Simulation summary

Task: estimate the PET-OMat-S (machine-learned potential) result for Al₂FeO₄ spinel (+0.75% biaxial strain in the (001) plane).
Answer: volume per atom 10.0 Å³/atom
In experiments on unstrained Al2FeO4 (Fd-3m), the volume is 9.69 Å³/atom (diffraction).

Q: What does PET-OMat-S (machine-learned potential) give for Sn₄Cu₃Pt [P2/m, no. 10] (+1% biaxial strain in the (010) plane)?
A: The volume per atom is 20.0 Å³/atom.

Task: estimate the LDA result for Zn₃Cs₂N₂Se [P6/mmm, no. 191].
Answer: volume per atom 27.3 Å³/atom

Q: What does PET-MAD-S 1.6+D3(BJ) (machine-learned potential) give for ordered MoSe₁.₂₅S₀.₇₅ [Cm, no. 8] (+0.5% uniaxial strain along [010])?
A: The volume per atom is 19.8 Å³/atom.

Q: What does PBE give for WVSi₄ [C2/m, no. 12] (+3% biaxial strain in the (001) plane)?
A: The volume per atom is 13.8 Å³/atom.

Q: What does LDA give for In3AlAs4 [Cm]?
A: The volume per atom is 25.9 Å³/atom.

Q: What does PET-MAD-S 1.6 (machine-learned potential) give for NiPdSi₂ [Pmc2₁, no. 26] (-1.6% uniaxial strain along [100])?
A: The volume per atom is 13.3 Å³/atom.

Task: estimate the r²SCAN+rVV10 result for β-SnS [Cmcm, no. 63].
Answer: volume per atom 23.9 Å³/atom
When SnS (Pnma) is measured, the volume is 24.54 Å³/atom (diffraction).

Q: What does PET-OMat-S (machine-learned potential) give for Tl3AsSe3 [R3m]?
A: The volume per atom is 31.4 Å³/atom.
As measured, Tl3AsSe3 (R3m) has a volume of 28.50 Å³/atom (diffraction).

Task: estimate the PBEsol result for SnSi₆C₃ [Cm, no. 8] (at 3 GPa).
Answer: volume per atom 13.4 Å³/atom

Q: What does SevenNet-0 (machine-learned potential) give for Zr2HfO6 [P-3m1]?
A: The volume per atom is 11.2 Å³/atom.

Task: estimate the GFN1-xTB (tight binding) result for ordered In₀.₅Ga₀.₅N [P3m1, no. 156] (-1% biaxial strain in the (0001) plane).
Answer: volume per atom 14.8 Å³/atom

Q: What does SevenNet-l3i5+D3(BJ) (machine-learned potential) give for ZrSi5N8 [R-3m]?
A: The volume per atom is 9.2 Å³/atom.

Task: estimate the PET-OMat-S (machine-learned potential) result for CoFeB₂ [P2₁/m, no. 11] (+1.6% biaxial strain in the (001) plane).
Answer: volume per atom 8.0 Å³/atom

Q: What does PBE give for zinc-blende InP [F-43m]?
A: The volume per atom is 26.4 Å³/atom.
Experiment gives InP (F-43m) a volume of 25.27 Å³/atom (diffraction).

Task: estimate the GFN1-xTB (tight binding) result for Ga5AlP6 [P3m1] (-1% biaxial strain in the (0001) plane).
Answer: volume per atom 22.0 Å³/atom

Task: estimate the PET-MAD-S 1.6 (machine-learned potential) result for Sn₃TiS₇Te [R3m, no. 160] (-1.5% biaxial strain in the (0001) plane).
Answer: volume per atom 23.6 Å³/atom

Task: estimate the PBE result for RhSr₂O₄ [I4/mmm, no. 139] (at 3 GPa).
Answer: volume per atom 13.7 Å³/atom

Q: What does PBE give for CdZnSSe [Pm, no. 6] (+2% uniaxial strain along [010])?
A: The volume per atom is 24.9 Å³/atom.

Task: estimate the MACE-MPA-0 (machine-learned potential) result for GaAuSeTe [P4/mmm, no. 123].
Answer: volume per atom 23.2 Å³/atom

Q: What does PBE+rVV10L give for Zn₂SrAs₂ [P-3m1, no. 164]?
A: The volume per atom is 22.7 Å³/atom.

Task: estimate the PBE result for SnNiCuAu [Pmn2₁, no. 31] (+1% uniaxial strain along [001]).
Answer: volume per atom 15.6 Å³/atom

Task: estimate the PET-OMAD-S (machine-learned potential) result for SnSi3C2Ge2 [Amm2] (at 1.5 GPa).
Answer: volume per atom 16.1 Å³/atom

Q: What does MACE-MPA-0 (machine-learned potential) give for In₂ScN₃ [Cmc2₁, no. 36]?
A: The volume per atom is 15.6 Å³/atom.